First-principles data

According to DFT (PBE), tetragonal PbPt2S2Te in P-4m2, #115 (+1.6% (100) biaxial strain) has a lattice parameter c of 23.36 Å, a mass density of 8.487 g cm⁻³, an average nearest-neighbor distance of 2.487 Å, a minimum first-shell coordination distance d_min of Te of 2.575 Å, a longest center-to-vertex distance in the Te coordination polyhedron of 2.579 Å and an out-of-plane strain normal to (100) of -0.717 %.

According to PBE+D3(BJ), rhombohedral BiSb3Se6 in R3m, #160 (-1.5% (0001) biaxial strain) has a lattice parameter c of 57.18 Å, a mass density of 6.611 g cm⁻³, an average nearest-neighbor distance of 2.837 Å, a minimum first-shell coordination distance d_min of Sb of 2.791 Å, a longest center-to-vertex distance in the Sb coordination polyhedron of 2.970 Å and an out-of-plane strain normal to (0001) of 1.592 %.

Experiment gives unstrained TiS (NiAs type, P63/mmc) a = 3.299, c = 6.38 Å. Experiment gives unstrained TiS (hexagonal, P63/mmc) a density of 4.46 g/cm³ (theoretical density). According to DFT (PBEsol), NiAs-type titanium monosulphide (+1.5% uniaxial deformation along [11-20]) has a lattice parameter c of 6.394 Å, a mass density of 4.612 g cm⁻³, an average nearest-neighbor distance of 2.448 Å, a minimum first-shell coordination distance d_min of Ti of 2.448 Å, a longest center-to-vertex distance in the Ti coordination polyhedron of 2.457 Å and a mean transverse strain ε_trans of -0.412 %.

Experimentally, unstrained YNi2Si2 (I4/mmm) has a = 3.959, c = 9.55 Å (diffraction). According to DFT (PBEsol), tetragonal YNi2Si2 in I4/mmm, #139 (+1.6% uniaxial deformation along [100]) has a lattice parameter c of 9.404 Å, a mass density of 5.928 g cm⁻³, an average nearest-neighbor distance of 2.430 Å, a minimum first-shell coordination distance d_min of Y of 3.044 Å, a longest center-to-vertex distance in the Y coordination polyhedron of 3.093 Å and a mean transverse strain ε_trans of -0.399 %.

At the DFT (PBEsol) level, tetragonal Li2InSb in P4/mmm, #123 (+1.6% (001) biaxial strain) (remark: doubtful: the k-mesh, or the interpolation on it, may be too coarse) shows a lattice parameter c of 6.927 Å, a mass density of 5.141 g cm⁻³, an average nearest-neighbor distance of 2.964 Å, a minimum first-shell coordination distance d_min of Sb of 2.954 Å, a longest center-to-vertex distance in the Sb coordination polyhedron of 2.954 Å and an out-of-plane strain normal to (001) of -1.001 %.

At the DFT (PBE) level, PbSnCl4 in R-3m (-2.4% biaxial strain in the (11-20) plane) shows a lattice parameter c of 23.71 Å, a mass density of 4.590 g cm⁻³, an average nearest-neighbor distance of 2.966 Å, a minimum first-shell coordination distance d_min of Sn of 2.954 Å, a longest center-to-vertex distance in the Sn coordination polyhedron of 3.051 Å and an out-of-plane strain normal to (11-20) of 2.839 %.

At the DFT (PBEsol) level, tetragonal RuFe2Pd in P4/mmm, #123 (-2.4% uniaxial deformation along [100]) (remark: doubtful) shows a lattice parameter c of 5.750 Å, a mass density of 10.28 g cm⁻³, an average nearest-neighbor distance of 2.547 Å, a minimum first-shell coordination distance d_min of Pd of 2.588 Å, a longest center-to-vertex distance in the Pd coordination polyhedron of 3.054 Å and a mean transverse strain ε_trans of 1.063 %.

According to DFT (PBE), tetragonal Co2NiPt in I4/mmm, #139 (remark: doubtful) has a lattice parameter c of 7.429 Å.

According to PBE+D3(BJ), orthorhombic AuBiH4 in Cmmm, #65 (at 6 gigapascals) (remark: doubtful) has a lattice parameter c of 3.291 Å and an average nearest-neighbor distance of 1.871 Å.

According to DFT (PBEsol), rhombohedral SnSi4C5 in R3m, #160 (-1.6% uniaxial deformation along [1-100]) has a lattice parameter c of 39.23 Å, a mass density of 4.285 g cm⁻³, an average nearest-neighbor distance of 1.897 Å, a minimum first-shell coordination distance d_min of Sn of 2.047 Å, a longest center-to-vertex distance in the Sn coordination polyhedron of 2.190 Å and a mean transverse strain ε_trans of 0.276 %.

At the DFT (PBE) level, rhombohedral ScGaMgO4 in R3m, #160 (+1.5% (10-10) biaxial strain) shows a lattice parameter c of 25.71 Å, a mass density of 4.084 g cm⁻³, an average nearest-neighbor distance of 1.996 Å, a minimum first-shell coordination distance d_min of O of 1.921 Å, a longest center-to-vertex distance in the O coordination polyhedron of 2.197 Å and an out-of-plane strain normal to (10-10) of -1.372 %.

According to rev-vdW-DF2, hexagonal B2NAs in P-6m2, #187 (remark: doubtful) has a lattice parameter c of 6.628 Å.